DFT results

[r2SCAN+D3(BJ)] CsScH2P2O8 in P21/c, no. 14, [100] axis strained by +4.5%, remaining dimensions unchanged (remark: without LO-TO splitting): highest Γ-point phonon frequency = 3648 1/cm
[PBEsol] CsNiO2 in Cmcm, no. 63, ISPIN = 1: atomic volume = 21.2 A^3/atom
[HSE06] PdAgSb4 in P4/mmm, no. 123: calculated energy band gap = 0.00 eV
[PBEsol] Pt2Ni3In4 in P3m1, no. 156 (remark: without LO-TO splitting): highest Γ-point phonon frequency = 276 1/cm
[PBEsol+DMFT] 1T-niobium diselenide, -2.4% [1-100] uniaxial strain: largest screened d-shell local moment in the paramagnetic phase = 0.153 μB, largest unscreened (instantaneous) d-shell local moment = 1.705 μB, quasiparticle mass enhancement factor m*/mb = 1.113
[r2SCAN+D3(BJ)] SiCl2F3I in Cmce: density = 2.978 g/cm3, mean NN distance = 1.960 Å, a-axis length = 6.538 Å, b-axis lattice constant = 8.250 Å, c lattice constant = 23.40 Å, mean bond length between the Si site and its 3 nearest neighbours = 1.556 Å
[MACE-MPA-0 (machine-learned potential)] NiAl5 in P-3m1, no. 164: lowest q = 0 optical phonon frequency ν_opt (minus sign if imaginary) = 70.31 1/cm
[PBEsol] La2Ir3GaSi4 in P-4m2, no. 115, under 6 GPa pressure: electronic density of states near the Fermi level (within about 0.2 eV) = 0.634 states/eV per atom
[PET-OMat-S (machine-learned potential)] rocksaline MgWN2: E_form = -0.96 eV per atom
[PBEsol] K2AcBiS4 in P2/m: atomic volume = 28.4 A^3/atom
[r2SCAN] SrCoPdO6 in P-31m, +2% uniaxial strain along [0001] (remark: doubtful): electronic density of states near the Fermi level (within about 0.4 eV) = 0.471 states/eV per atom, spin polarisation of the electronic states near the Fermi level = -0.07 %, strain energy per atom = -6.416 meV/atom
[RS-DDH] mercury(I) fluoride in I4/mmm, no. 139, under 1.5 GPa pressure: calculated energy band gap = 2.61 eV
[rev-vdW-DF2] CaAt2 in P-3m1, +3% biaxial strain in the (0001) plane, other dimensions held: effective mass of electrons = 0.21 m_0
[r2SCAN] La4CuO7 in C2/m, no. 12, under 5 GPa pressure: atomic volume = 14.6 A^3/atom
[HSE03] LaYFe2CSi2 in Cm, no. 8, +2.4% [010] uniaxial strain: atomic volume = 16.4 A^3/atom
[WC] nickel trialuminide in Pmmm, no. 47, +0.8% (001) biaxial strain: electronic density of states near the Fermi level (within about 0.2 eV) = 0.408 states/eV per atom, ⟨vF⟩ = 7.504 10⁵ m/s
[PET-OMat-S (machine-learned potential)] ordered Sr0.5Ca0.5PbTe2 in Imma, no. 74, ordered Imma structure with 62% unlike-atom pairs: E_form = -1.05 eV per atom
[PET-OMat-S (machine-learned potential)] TaRhCoZn in F-43m, no. 216: atomic volume = 14.1 A^3/atom
[r2SCAN] Ti4AlC2Te in P-6m2: atomic volume = 14.6 A^3/atom
[PET-OMat-S (machine-learned potential)] LaPbBi2 in P4/mmm, no. 123: Hill shear modulus = 16.76 GPa, Young's modulus (Voigt–Reuss–Hill average) = 45.20 GPa, elastic tensor component C11 = 59.25 GPa, elastic tensor component C12 = 44.26 GPa, elastic tensor component C13 = 42.25 GPa, elastic tensor component C33 = 71.99 GPa
[r2SCAN] BaAgGa2 in Cmcm, no. 63: atomic volume = 25.3 A^3/atom
[r2SCAN] MnGe7SeTe7 in Cm: atomic volume = 26.9 A^3/atom
[GW (G0W0@PBEsol)] chalcopyrite silver aluminium sulfide in I-42d, no. 122, +3% shear, axes [110] and [001]: calculated energy band gap = 3.00 eV [experimental value: unstrained AgAlS2 (I-42d): band gap = 3.13 eV (single crystal, room-temperature gap)]
[PET-OMAD-S (machine-learned potential)] NiAs-type barium monoxide in P63/mmc, no. 194: atomic volume = 20.1 A^3/atom
[PET-OMat-S (machine-learned potential)] Cu5O8 in F-43m: bulk elastic modulus = 112 GPa
[rev-vdW-DF2] YSc2Si4 in Immm, no. 71 (remark: doubtful: it includes the strain energy of another functional's geometry): E_form = -0.76 eV per atom
[HSEsol] Hf4Mo in C2/m, no. 12: atomic volume = 20.5 A^3/atom
[SevenNet-0 (machine-learned potential)] ScCuOS in R-3m, no. 166: lowest q = 0 optical phonon frequency ν_opt (minus sign if imaginary) = 93.03 1/cm
[MACE-MPA-0 (machine-learned potential)] PtCoAl in P63/mmc, no. 194: Debye temperature derived from elastic moduli = 354.9 K
[rev-vdW-DF2] Ge3Cl2Br4 in P-3m1, no. 164, +3.6% (0001) biaxial strain: calculated energy band gap = 2.07 eV
[LDA] TaFePt2 in I4/mmm, no. 139, moments aligned in the same direction: net magnetization = 0.56 Bohr magnetons per atom
[HSE06] In4Ga2Sb3As3 in P-4m2, no. 115: calculated minimum direct band gap = 0.163 eV